{"compound": "RuOs3Si4", "space_group": "Im-3m", "system": "(211) surface", "method": "r2SCAN meta-GGA", "surface energy σ [J/m^2]": 2.2}
{"compound": "Ni2MnF6", "space_group": "P42/mnm", "method": "r²SCAN+U", "compression modulus [GPa]": 114}
{"compound": "lead niobate", "space_group": "Pbcn", "measured": "PbNb2O6 (phase not stated): density 6.6 g/cm³ (298 K)", "method": "r2SCAN meta-GGA", "calculated density [g cm⁻³]": 6.59, "signed distance to the hull of all other phases (positive above) [meV atom⁻¹]": 14, "cohesive energy [eV atom⁻¹]": 6.23}
{"compound": "Y2ScAlN", "space_group": "P4/mmm", "system": "spin-orbit: if heavy", "method": "linear response in r²SCAN", "λep": 0.27}
{"compound": "CaDyTiNbO4N2", "space_group": "Pm", "method": "r2SCAN meta-GGA", "remark": "4f moments left out", "magnetization M [μB/atom]": 0.0}
{"compound": "YBiO4", "space_group": "P2/c", "method": "r²SCAN+rVV10", "calculated density [g cm⁻³]": 7.71, "signed distance to the hull of all other phases (positive above) [meV atom⁻¹]": -17, "cohesive energy [eV atom⁻¹]": 5.33}
{"compound": "CaNd2Te4", "space_group": "I-42d", "method": "r²SCAN+rVV10", "formation enthalpy [eV atom⁻¹]": -1.8}
{"compound": "pyrochlore-type scandium pyrosilicate", "measured": "Sc2Si2O7 (beta (type C), C2/m): Young's modulus 229 GPa (ceramic, 300 K, nanoindentation)", "method": "r²SCAN+rVV10", "G [GPa]": 168, "Young's modulus [GPa]": 418}
{"compound": "W3Mo", "space_group": "Pm-3n", "method": "r2SCAN meta-GGA", "magnetization M [μB/atom]": 0.0}
{"compound": "Mo3C2", "space_group": "R-3m", "measured": "Mo3C2 (phase not stated): formation enthalpy -64 kJ/mol", "method": "r2SCAN meta-GGA", "formation enthalpy [eV atom⁻¹]": 0.0}
{"compound": "WRe2C", "space_group": "P3m1", "method": "r2SCAN meta-GGA", "magnetization M [μB/atom]": 0.0}
{"compound": "RhIrSe3", "space_group": "R-3", "method": "r²SCAN+rVV10", "volume per atom [Å³/atom]": 19}
{"compound": "RaSnSeS2", "space_group": "Pnma", "method": "HSE06+D3", "computed energy band gap [eV]": 1.1}
{"compound": "ZnInPS", "space_group": "R3m", "method": "r2SCAN meta-GGA", "calculated density [g cm⁻³]": 4.40, "signed distance to the hull of all other phases (positive above) [meV atom⁻¹]": 67, "cohesive energy [eV atom⁻¹]": 3.17}
{"compound": "Pb2TiPoO6", "space_group": "R3m", "method": "HSE06 hybrid DFT", "magnetization M [μB/atom]": 0.0}
{"compound": "YMoB4", "space_group": "Pbam", "method": "r2SCAN meta-GGA", "calculated density [g cm⁻³]": 5.96, "signed distance to the hull of all other phases (positive above) [meV atom⁻¹]": -41, "cohesive energy [eV atom⁻¹]": 6.41}